Simulation summary

1. WCaBa2O6 (space group I4/m): PBE0@PBE computed band gap 5.47 eV [experimental value: optical gap = 3.6 eV (at room temperature, from the onset of optical absorption)]
2. WTiSi4 (space group Amm2), ε_biax = -1.2% in the (001) plane: TPSS computed band gap 0.00 eV
3. Cd2SSe (space group P3m1): PBEsol0 computed band gap 2.10 eV
4. Al3Rh (space group Pm-3m), [111] axis strained uniaxially by -2%: DFT (PBEsol) computed band gap 0.00 eV
5. Ni6Fe5Mn (space group P4/mmm): DFT-LDA computed band gap 0.00 eV
6. Bi2Te2S (space group R-3m): r2SCAN+rVV10 computed band gap 0.56 eV [experimental value: band gap = 0.22 eV (polycrystal, from the Seebeck coefficient against temperature)]
7. TiZrBa2O6 (space group Fm-3m): rev-vdW-DF2 computed band gap 2.42 eV [experimental value: TiZrBa2O6 (alloy, Pm-3m): band gap = 3.3 eV (diffuse reflectance)]
8. ordered Ga0.25Al0.75N (space group Cm): DFT (PBE) computed band gap 3.35 eV [experimental value: Ga0.25Al0.75N (alloy, wurtzite, P63mc): band gap = 5.25 eV (film, 300 K, deep-UV photoluminescence)]
9. Zr2TiHfSe8 (space group C222): DFT (PBEsol) computed band gap 0.00 eV
10. MoVN2 (space group P-3m1), ε_biax = -1.5% in the (0001) plane: DFT-LDA computed band gap 0.00 eV
11. Re2SeMoO12 (space group P4mm), on the lattice of Re2WMoO12: DFT (r2SCAN) computed band gap 0.00 eV
12. ordered Sn0.25Ge0.75O2 (space group C2), in the SnSi3O8 lattice: PBE0@PBE computed band gap 5.35 eV